Computed values

| Compound | Symmetry | Case | Method | Remark | Result | experimental value |
|---|---|---|---|---|---|---|
| VS2 | - | 2D sheet, in-plane εxx = εyy = +2.4% | DFT-PBEsol | - | ⟨dNN⟩ 2.348 angstrom; thickness between the outermost atoms 2.895 angstrom; shortest bond length from V to its first coordination sphere 2.348 angstrom; longest V bond length in the first coordination shell 2.348 angstrom | - |
| tetragonal Ge3SnS2Te2 | P4/mmm | at 0.5 gigapascals | DFT-r2SCAN | - | dilatation ΔV/V -0.843 % | - |
| monoclinic In2GaBN4 | Pm | - | DFT-PBEsol | - | a 5.101 angstrom; b lattice parameter 3.199 angstrom; c lattice constant 5.705 angstrom; mass density 6.534 g/cm³; ⟨dNN⟩ 1.807 angstrom; angle between the a and c axes of the conventional cell 90.73 ° | - |
| InScMn2O6 | P-3m1 | - | DFT-PBEsol | - | density of electronic states g(E) within roughly 0.2 eV on either side of the Fermi level 0.141 states/eV per atom; spin polarisation in the vicinity of the Fermi level -31.49 %; maximum atom-resolved spin moment 3.371 μB | - |
| orthorhombic HfZr2NbO8 | Pmm2 | -1.6% uniaxial strain parallel to [001] | DFT-PBE | - | a 3.607 angstrom; b lattice parameter 3.607 angstrom; c lattice constant 10.27 angstrom; mass density 7.231 g/cm³; ⟨dNN⟩ 2.072 angstrom; shortest bond length from Hf to its first coordination sphere 2.074 angstrom | - |
| trigonal YGaN2 | P3m1 | in the InGaN2 lattice | rSCAN | - | me* 0.19 m_e | - |
| rhombohedral ordered Sr0.5Ca0.5F2 | R-3m | biaxially strained by +3% in the (0001) plane, cell otherwise fixed | PET-OMAD-S (machine-learned potential) | without LO-TO splitting | highest optical phonon frequency at Γ 304 1/cm | - |
| monoclinic ordered Si2.5Ge0.5N4 | Pm | - | DFT-PBE | - | bulk modulus B0 223 GPa | - |
| monoclinic ordered In0.75Ga0.25N | Pm | +1% (001) biaxial strain | PBEsol+D3(BJ) | - | ΔE vs. the undeformed cell 1.996 meV atom⁻¹; mean in-plane normal stress in the tension-positive convention 2.196 GPa | - |
| trigonal InBNP | P3m1 | -0.8% (0001) biaxial strain | DFT-PBEsol | - | lowest optical-branch frequency at the BZ center (negative for an imaginary mode) 127.7 1/cm | - |
| hexagonal Pt2Mg3 | P63/mmc | - | DFT-PBEsol | - | E_f -0.5 eV/atom | - |
| trigonal MgSiN2 | P3m1 | - | GW (G0W0@PBE) | - | calculated minimum direct energy gap 2.773 eV | MgSiN2 (Pna21): smallest direct gap 6.35 eV (film, optical transmittance) |
| monoclinic TaCu | C2/m | - | DFT-PBEsol | - | calculated energy gap 0.0 eV | - |
| rhombohedral ordered Mg0.125Zn0.875O | R3m | biaxially strained by -1.5% in the (10-10) plane, cell otherwise fixed | DFT-PBE | - | me* 0.16 m_e | - |
| trigonal Mg2HfZrSi2 | P-3m1 | - | DFT-PBEsol | - | E_f -0.3 eV/atom | - |
| HfCrO4 | P21/c | - | DFT-r2SCAN | - | magnetic moment 0.3 μB per atom | - |